Calculated properties

crystal; space group; case; method; remark; result; lab value
rhombohedral AgSbTe₂; -; (11-20) surface, 4.3 Å film; PBE; -; electron affinity χ 3.54 eV; -
enargite Cu₃AsS₄; -; -; PBE+D3; -; "calculated width of the largest electronic gap close to EF 1.044 eV; calculated E_gap (HOMO-LUMO) 0.000 eV"; band gap = 1.28 eV (powder, diffuse reflectance absorption edge)
Al₄Li₉; P-1; (100) surface, 13.0 Å film; PBE+D3(BJ); -; average DOS within approximately ±0.2 eV of the Fermi level 0.409 states/eV per atom; -
MoWO₆; Pm; sheet, 2 layers; r²SCAN+rVV10; doubtful; ionization potential (IP) 9.13 eV; -
Al₃ScN₄; P3m1; (11-20) surface, 6.4 Å film; PBEsol; -; surface energy per unit area 1.86 J m-2; -
Al₂TeSe; -; sheet; PBE0@PBE; doubtful; ionization potential (IP) 5.94 eV; -
Ga₅AlSe₃S₃; -; sheet; PBE+D3; doubtful; electron affinity χ 3.67 eV; -
ZrLi₂N₂; P-3m1; neutral Vac_{Zr} center, 45-atom cell, from the pure elements; PBEsol; doubtful: it includes the strain energy of another functional's geometry; defect formation energy 11.39 eV; -
InSb-I; -; -; PBE; doubtful; "longitudinal wave velocity of the polycrystalline aggregate 3.232 km/s; S-wave velocity of the polycrystalline material 1.617 km/s; θD from the mean sound velocity 162.3 K"; longitudinal speed of sound = 3.59 km/s (293 K), transverse speed of sound = 1.91 km/s (293 K), Debye temperature = 202 K
AlIn₃P₄; Cm; (010) surface, 4.1 Å film; revPBE; -; ionization potential (IP) 5.41 eV; -
chalcopyrite MgSiN₂; -; neutral Vac_{N} center, 32-atom cell; PBEsol; -; displacement d_max of the most displaced host atom 0.134 Å; -
Sb₄SeTe₅; C2/m; -; PET-OMat-S (machine-learned potential); doubtful: it includes the strain energy of another functional's geometry; ΔHf -0.15 eV atom⁻¹; -
Zn₂MgO₃; Imm2; (010) surface, 4.9 Å film; SevenNet-l3i5 (machine-learned potential); -; surface energy per unit area 0.91 J m-2; -
4H-Ge; P6₃/mmc; (0001) surface, 13.2 Å film, hydrogen-capped; PBE; -; ionization potential (IP) 4.38 eV; -
WTeS; C2/m; sheet, 2 layers; r2SCAN; -; calculated energy gap 1.08 eV; -
ZrSn3S8; C2/m; -; LDA; doubtful: the gap is so narrow that the bands may be inverted; me* 0.48 m_0; -
Al3AsSb2; P-4m2; neutral As vacancy, 24-atom cell; PBE; doubtful; "net spin magnetization integrated over the cell 0.333 μB; maximum atom-resolved spin moment 0.020 μB"; -
SnGe₇; Cm; Ga_{Sn} center, 1 in 4; PBEsol; -; substitutional energy -0.15 eV; -
Cu₂AuAsSe₄; P-42m; -; LDA; doubtful: it includes the strain energy of another functional's geometry; ΔHf 0.00 eV atom⁻¹; -
Ta3Nb4VN8; Cm; neutral Nb vacancy (site 3 of 4), 32-atom cell, from the pure elements; r2SCAN; -; defect formation energy 3.68 eV; -
MoTaS3Se; P3m1; -; optB88-vdW; doubtful; average DOS within approximately ±0.4 eV of the Fermi level 0.353 states/eV per atom; -
C16 CuAl₂; -; neutral Vac_{Al} center, 24-atom cell; PBE; -; "mean outward relaxation of the nearest neighbours around the defect -0.019 Å; displacement d_max of the most displaced host atom 0.111 Å"; -
zinc-blende ZnS; -; (110) surface, 15.4 Å film; LDA; doubtful: it includes the strain energy of another functional's geometry; surface energy per unit area 0.64 J m-2; -
Mg3Al2O6; R3m; Sb substituting for Mg (site 2 of 3), 1 in 12; PBE; doubtful: it includes the strain energy of another functional's geometry; substitutional energy 6.63 eV; -